PET-OMat-S (machine-learned potential) gives TiSiGe in C2/m ((001) plane strained biaxially by +1.2%) an average volume per atom of 15.6 A^3/atom. r²SCAN+rVV10 predicts that TiPtSi in Pnma has a lowest optical-branch frequency at the BZ center (negative for an imaginary mode) of 77.68 cm-1. PBEsol predicts that AlSb in F-43m has an average volume per atom of 30.2 A^3/atom. Experimentally, it has a volume of 28.86 Å³/atom (diffraction). r2SCAN predicts that InSb3Se6 in R3m (remark: doubtful: the gap is so narrow that the bands may be inverted) has a mh* (harmonic average over directions) of 0.335 m₀. GLLB-SC gives ZrBr4 in P2/c ((001) plane strained biaxially by +1.5%) (remark: doubtful) an electron effective mass of 2.73 m₀. LDA predicts that a 2D sheet of HfZrSe4 has an IP of 5.61 eV. PBE predicts that NbWMoC3 in P-6m2 (P-6m2 order with 14% unlike pairs) has an E_form of -0.20 eV per atom. MACE-MPA-0 (machine-learned potential) predicts that Fe3NiN in Pm-3m (+1.5% uniaxial strain along [110]) has an average volume per atom of 10.6 A^3/atom. LDA+U predicts that MgZn3O4 in Pm (applied [001]–[100] shear of +1.5%) has an E(ε) − E(0) of 0.333 meV atom⁻¹ and a τ_shear of 0.609 GPa. PET-OMAD-S (machine-learned potential) gives CsAsI4 in Cmmm an E_form of -0.70 eV per atom. PBEsol gives CoAgCu2 in R-3m an ωp ∥ c of 6.285 eV, an orientation-averaged ρλ product of 8.313 10⁻¹⁶ Ω m², a ρλ perpendicular to the c-axis of 7.673 10⁻¹⁶ Ω m² and a ρλ figure of merit for c-axis transport of 9.974 10⁻¹⁶ Ω m². PET-MAD-S 1.6 (machine-learned potential) gives Cu2HfWO6 in R-3 a bulk modulus K of 215 GPa. r2SCAN gives a sheet of VSe2 (on the lattice of VS2) a work function Φ of 5.02 eV. HSE06 predicts that CdSnCu2O4 in C2 has a total magnetic moment per atom of 0.12 μB per atom. mBJ gives CdZn2Se3 in P3m1 (P3m1 order with 33% unlike pairs) a calculated lowest direct bandgap of 2.217 eV. PBEsol gives ZrWC in P3m1 a near-Fermi-level density of states (DOS, window half-width ≈ 0.2 eV) of 0.576 states/eV per atom, a Fermi-surface average of vF of 2.129 10⁵ m/s, a Voigt–Reuss–Hill shear modulus of 67.83 GPa, an E_VRH of 185.3 GPa, a single-crystal elastic constant C11 of 397.2 GPa and a single-crystal elastic constant C12 of 157.3 GPa.